According to PBEsol, BrClH2O2SnSr [Cm] (remark: doubtful: two programs disagree under PBEsol) has a hole mass (harmonic mean over directions) of 1.726 m_e.

At the HSE06 level, Mg3Y2Sc [P4/mmm] shows a density of states within about 0.2 eV of the Fermi level of 0.901 states/eV per atom, a shear modulus (Hill average) of 29.47 GPa, a Young's modulus (Hill average) of 72.96 GPa, an elastic constant C11 of 64.04 GPa, an elastic constant C12 of 36.01 GPa and an elastic constant C13 of 38.53 GPa.

According to r²SCAN, Mn5RuSc4Sn2 [C2/m] has a density of 6.138 g/cm³, a mean distance to the nearest neighbour of 2.796 Å, a lattice constant a of 14.09 Å, a lattice constant b of 4.619 Å, a lattice constant c of 8.011 Å and a β of the conventional cell of 124.6 °.

According to PET-OMAD-S (machine-learned potential), AlC2Hf4Sn [P-6m2] has a bulk modulus of 131 GPa.

At the GFN1-xTB (tight binding) level, As3Ga6P2Sb [P-4m2] (constrained to the In6P2As3Sb lattice) shows a lowest optical phonon at the zone centre (negative if imaginary) of 38.20 cm⁻¹.

At the TASK level, Mg4ZnO5 [R-3m] (at 12 GPa) shows a calculated smallest direct gap of 5.805 eV.

At the LDA level, VFeBi [P63/mmc] shows a calculated band gap of 0.00 eV.

At the PBEsol level, PdNiGa [P4/nmm] shows a bulk modulus of 177 GPa.

At the PBEsol level, HgMg3S2Se2 [Pmm2] shows an energy of formation of -1.03 eV/atom.

According to r²SCAN, B2CrV3 [Fmm2] has a volume of 10.1 Å³/atom.

At the LC-ωPBE level, AlNbO6Sr2 [Fm-3m] (+3% biaxial strain parallel to (111), zero out-of-plane strain) shows a calculated band gap of 9.86 eV.

At the PBEsol level, Al3AsPSb [C222] (under uniaxial strain of -2% in the [010] direction) (remark: without LO-TO splitting) shows a top optical phonon of 396 cm-1.

At the PBEsol level, Al2Co4InMn [Pmmm] shows a lattice constant a of 2.911 Å, a lattice constant b of 4.087 Å, a lattice constant c of 8.134 Å, a density of 7.883 g/cm³ and a mean distance to the nearest neighbour of 2.434 Å.

According to rVV10, ZrTaSe2Te2 [P3m1] (on the lattice of ZrPtSe2Te2) has a lowest optical phonon at the zone centre (negative if imaginary) of 37.18 cm⁻¹.

At the MACE-MPA-0 (machine-learned potential) level, La3YNi4 [Cm] shows a transverse speed of sound in a polycrystal of 1.456 km/s and an elastic Debye temperature of 174.0 K.

At the PBEsol level, Na2Rb2SeTe [P4mm] shows a lowest optical phonon at the zone centre (negative if imaginary) of 52.96 cm⁻¹, a mean electronic relative permittivity of 4.198, a mean lattice thermal conductivity at 300 K of 1.028 W/(m K), a lattice thermal conductivity across the c axis at 300 K of 1.133 W/(m K), a lattice thermal conductivity along the c axis at 300 K of 0.819 W/(m K) and a mean lattice thermal conductivity at 300 K with a single isotope of each element of 1.033 W/(m K).

At the SevenNet-l3i5 (machine-learned potential) level, In2TiY2 [Immm] shows a volume of 26.2 Å³/atom.

At the PBEsol+D3(BJ) level, Cl2K [I4/mmm] shows a volume of 27.8 Å³/atom.

According to r²SCAN, Si2Ta2TiZr [I4mm] (remark: without LO-TO splitting) has a top optical phonon of 392 cm-1.

Measurements on unstrained Cu2O (Pn-3m) find a volume of 12.97 Å³/atom (diffraction). At the r²SCAN level, cuprite (Cu2O) (ε_biax = +1% in the (110) plane) shows a volume of 12.8 Å³/atom.

At the PBEsol+D3(BJ) level, chalcopyrite AgAlSe2 shows an energy relative to the P-4m2 structure of -33.17 meV/atom.

At the MACE-MPA-0 (machine-learned potential) level, FeMnNb [Imma] shows a bulk modulus of 173 GPa.

According to SevenNet-l3i5 (machine-learned potential), Al3Hf2MnTi [P6mm] has a volume of 17.3 Å³/atom.

As measured, Cs2NaYI6 (P21/c) has an optical gap of 3.65 eV (powder, diffuse reflectance). According to HSE06, double perovskite Cs2NaYI6 [Fm-3m] has a calculated smallest direct gap of 4.231 eV.